Simulation summary

Task: estimate the r2SCAN+D3(BJ) result for MgVAsO2F8 (Cm) (remark: without LO-TO splitting).
Answer: highest zone-center phonon frequency 1129 cm⁻¹

Task: estimate the r2SCAN+rVV10+SOC result for TaNbP2 (Pmm2).
Answer: formation energy -1.09 eV per atom

Task: estimate the DFT-r2SCAN result for alpha-boron suboxide (at 6 GPa).
Answer: lattice constant a 5.340 Å, lattice constant c 12.15 Å, density 2.686 g/cm³, mean distance to the nearest neighbour 1.564 Å, shortest distance from O to its first shell of neighbours 1.481 Å and longest distance from O to its first shell of neighbours 1.481 Å
In the lab, B6O (B4C type, R-3m) at ambient pressure shows a density of 2.64 g/cm³ (powder). In the lab, B6O (rhombohedral, R-3m) at ambient pressure shows a = 5.37, c = 12.31 Å (hexagonal axes).

Task: estimate the DFT-PBEsol result for EuCu2Sn2 (C2/m).
Answer: calculated band gap 0.00 eV

Task: estimate the r2SCAN+rVV10 result for aluminum nitride (F-43m) (-3% uniaxial strain along [110]).
Answer: volume 10.2 Å³ per atom
In the lab, unstrained AlN (P63mc) shows a volume of 10.43 Å³/atom (diffraction).

Q: What does SG4 give for TaNbW2C2 (Pm)?
A: The density of states within about 0.4 eV of the Fermi level is 0.380 states/eV per atom.

Task: estimate the DFT-PBEsol result for AlB2-type BaGa2.
Answer: density of states within about 0.4 eV of the Fermi level 0.641 states/eV per atom and highest zone-centre vibration of the computed cell 208.3 cm⁻¹

Task: estimate the DFT-PBEsol result for Be2Al2Si2P5N (P1) (-2.4% uniaxial strain along [100]).
Answer: energy relative to the unstrained cell 4.837 meV/atom and uniaxial stress, positive in tension -4.080 GPa

Q: What does SCAN give for Ru3Pt2Ni (P4/mmm) (-0.75% biaxial strain in the (100) plane)?
A: The density of states within about 0.2 eV of the Fermi level is 1.118 states/eV per atom.

Task: estimate the DFT-r2SCAN result for TiWCoCu (Pmmm) (+1% uniaxial strain along [001]).
Answer: volume 13.2 Å³ per atom

Q: What does DFT-HSE06 give for CsKLuInCl6 (R3)?
A: The calculated band gap is 4.39 eV.

Q: What does DFT-HSE06 give for PbHg2ZnSe4 (Pm)?
A: The formation energy is -0.42 eV per atom.